Computed values

Formula	Symmetry	Functional	Mean atomic volume [Å³ per atom]	expt.
YSi2TaO8	I-4m2, No. 119	MACE-MPA-0 (machine-learned potential)	11.4	-
half-Heusler LiZnAs	F-43m	PBE	17.7	-
Cu3AgI4	P-43m, No. 215	PBEsol	27.9	-
ordered InAs0.5Sb0.5	P-4m2, No. 115	r2SCAN	31.8	-
vacancy-ordered double perovskite rubidium hexachloropalladate	-	PBEsol	26.2	volume 27.69 Å³/atom (diffraction)
Ti	Fm-3m	PBE	17.3	Ti (P63/mmc): volume 17.64 Å³/atom (diffraction)
Al3P2As	Imm2, No. 44	GFN1-xTB (tight binding)	21.4	-
NaLiO8Cl2	Amm2, No. 38	PET-OMat-S (machine-learned potential)	13.7	-
Fe5Co2Pd3	P4/mmm	PBE	12.9	-
LiC	Immm, No. 71	PBE	11.7	volume 11.99 Å³/atom (diffraction)
B12AsP	R3m, No. 160	PET-OMat-S (machine-learned potential)	9.0	-
NaNbO3 (sodium niobate)	R3c, No. 161	PET-OMat-S (machine-learned potential)	12.6	volume 11.93 Å³/atom (84 K, diffraction)
InAlO3	R32, No. 155	PBEsol	10.6	-
Bi4Se3	C2/m	GFN1-xTB (tight binding)	27.4	Bi4Se3 (R-3m): volume 30.08 Å³/atom (diffraction)
Si5C	Imm2, No. 44	PBEsol	16.3	-
alpha-tin	-	WC	35.4	volume 34.19 Å³/atom (diffraction)